DFT results

## Ni-Pt-Cu-Al compound NiPtCuAl in F-43m
PET-OMat-S (machine-learned potential) results
atomic volume: 13.1 Å^3/atom

## rutile-type ruthenium dioxide
DFT-PBEsol results
cell length a: 4.466 Å
lattice parameter c: 3.094 Å
ρ_calc: 7.161 g cm⁻³
mean distance to the closest neighbouring atom: 1.933 Å
measured: a = 4.51, c = 3.11 Å (tetragonal), density 7.1 g/cm³ (rutile)

## MnCl2 in C2/m, -1.2% biaxial strain in the (001) plane
DFT-HSE06 results
calculated band-gap energy: 4.88 eV

## cubic Laves phase LaIr2, +1.2% [110] uniaxial strain
DFT-PBE results
atomic volume: 19.4 Å^3/atom
measured: unstrained LaIr2 (Fd-3m): volume 18.92 Å³/atom (diffraction)

## Ta2Nb4AsP5 in Imm2, biaxial ε∥ = +1.5%, (001) plane
DFT-PBEsol results
largest Nb–ligand distance in the first coordination shell: 2.605 Å
strain component in the direction normal to (001): -1.446 %

## cubic cobalt(II,III) oxide, biaxial ε∥ = -1.5%, (001) plane
DFT-PBE results
calculated band-gap energy: 0.26 eV

## magnesium cadmium zinc sulfide Mg2Cd4ZnS7 in R-3m, biaxial ε∥ = +1%, (0001) plane
PET-OMAD-S (machine-learned potential) results
atomic volume: 18.7 Å^3/atom

## RbMg2AsSe in I-4m2
DFT-r2SCAN results
enthalpy of formation: -0.91 eV/atom

## potassium yttrium tetrafluoride in R-3m
SevenNet-0 (machine-learned potential) results
Hill shear modulus: 26.43 GPa
polycrystalline Young's modulus (Hill): 67.64 GPa
elastic constant C11: 96.94 GPa
elastic constant C12: 45.09 GPa
elastic constant C13: 26.68 GPa
elastic constant C33: 77.21 GPa

## Al4PAsSb2 in P3m1, using the Ga4PAsSb2 cell parameters
PET-MAD-S 1.6 (machine-learned potential) results
lowest optical phonon frequency at Γ (imaginary shown as negative): 46.27 cm^-1

## MgSnO2 in P4/nmm
rev-vdW-DF2 results
hole effective mass (harmonic mean over directions): 0.723 mₑ

## Al5P4As in I-4
GFN1-xTB (tight binding) results
lowest optical phonon frequency at Γ (imaginary shown as negative): 115.1 cm^-1

## magnesium cadmium mercury telluride Mg2CdHgTe4 in Cm, biaxially strained by +1.5% in the (001) plane, cell otherwise fixed
RPBE results
hole effective mass (harmonic mean over directions): 0.253 mₑ
strain energy: 3.511 meV/atom
average in-plane normal stress (+ tensile, − compressive): 1.018 GPa

## indium gallium nitride In3GaN4 in Pm
DFT-r2SCAN results
cell length a: 5.591 Å
lattice constant b: 3.447 Å
lattice parameter c: 6.004 Å
ρ_calc: 6.749 g cm⁻³
mean distance to the closest neighbouring atom: 2.052 Å
β angle of the conventional unit cell: 90.09 deg

## W2Mo2S7Se in Cm, biaxial ε∥ = +1.2%, (100) plane
PBE+D3(BJ) results
remark: doubtful
electron effective mass: 0.60 mₑ

## calcium cobalt lead oxide Ca7CoPb2O12 in C2
DFT-r2SCAN results
calculated gap between occupied and unoccupied bands at the sampled k-points (may overestimate the band gap, reported as 0 below 0.1 eV): 1.32 eV

## Hg4Zn4S5Se3 in Cm, +3% strain along [100], no Poisson relaxation
DFT-PBEsol results
strain energy: 6.285 meV/atom
uniaxial stress σ (positive in tension): 2.941 GPa

## MgZnO2 in P3m1, -1% biaxial strain in the (10-10) plane
DFT-r2SCAN results
εs: 15.0

## Ag2PbBiI in P3m1
DFT (LDA) results
remark: doubtful: the gap is so narrow that the bands may be crossed or inverted
calculated band-gap energy: 0.03 eV

## Al2B2N3Sb in P3m1
DFT (LDA) results
remark: doubtful: it includes the strain energy of another functional's geometry
enthalpy of formation: -0.76 eV/atom

## indium(III) telluride, freestanding sheet, in-plane strain: +1.5%, biaxial
DFT (LDA) results
electronic density of states near the Fermi level (within about 0.2 eV): 0.427 states/eV per atom
strain energy: 3.541 meV/atom
mean in-plane 2D stress (positive = tensile): 1.214 N/m

## InGaSe3, sheet, +2% uniaxial strain in its plane, at right angles to a shortest lattice vector
DFT (LDA) results
remark: doubtful
electron affinity: 6.15 eV

## iridium nickel silicide Ir2NiSi6 in Immm
SCAN results
calculated band-gap energy: 0.00 eV

## CaMg2As2 in P-3m1, -0.8% biaxial strain in the (0001) plane
DFT-PBEsol results
lowest optical phonon frequency at Γ (imaginary shown as negative): 112.0 cm^-1
direction-averaged optical dielectric constant: 9.118

## B2 cesium iodide, at 4 gigapascals
DFT-r2SCAN results
atomic volume: 40.3 Å^3/atom
measured: CsI (Pm-3m) at ambient pressure: volume 47.62 Å³/atom (diffraction)

## yttrium tantalate in P-4m2
DFT-PBE results
calculated lowest direct bandgap: 2.800 eV
measured: YTaO4 (C2/c): band gap 5.0 eV (transmittance)

## α-Zr in P63/mmc, +1% biaxial strain in the (10-10) plane
DFT-PBEsol results
atomic volume: 22.7 Å^3/atom
measured: unstrained Zr (P63/mmc): volume 23.28 Å³/atom (diffraction)

## hafnium tungsten carbide Hf2W2C3 in R-3m, +1% [0001] uniaxial strain
DFT-PBE results
mean transverse normal strain: -0.201 %

## Al4P2AsSb in Cm
GFN1-xTB (tight binding) results
atomic volume: 22.2 Å^3/atom

## germanium nitride in P31c
DFT-r2SCAN results
remark: doubtful: it includes the strain energy of another functional's geometry
enthalpy of formation: -0.17 eV/atom
measured: Ge3N4 (phase not stated): formation enthalpy -15.1 kcal/mol (298 K)

## thorium chromium silicide ThCr2Si2 in I4/mmm, biaxial ε∥ = +2%, (001) plane
DFT-PBEsol results
electronic density of states near the Fermi level (within about 0.2 eV): 0.684 states/eV per atom
largest atomic spin magnetic moment: 2.153 μ_B
strain energy: 6.315 meV/atom
average in-plane normal stress (+ tensile, − compressive): 3.597 GPa
measured: ThCr2Si2 (I4/mmm): ordered moment 1.2 μB (for Cr, give or take 0.15, at 1.5 K, by neutron diffraction, on a powder)

## CdZnGe2O6 in R3, on the lattice of CdZnHf2O6
HSE06@PBE results
calculated lowest direct bandgap: 2.412 eV